How well do first-principles methods describe PVO4 (Cmcm)?

Volume. Calculations give 10.06 Å³/atom with HSE06, 10.16 Å³/atom with PBEsol, 10.42 Å³/atom with MACE-MPA-0 (machine-learned potential) and 10.12 Å³/atom with r2SCAN. In the lab it is 10.65 Å³/atom (diffraction).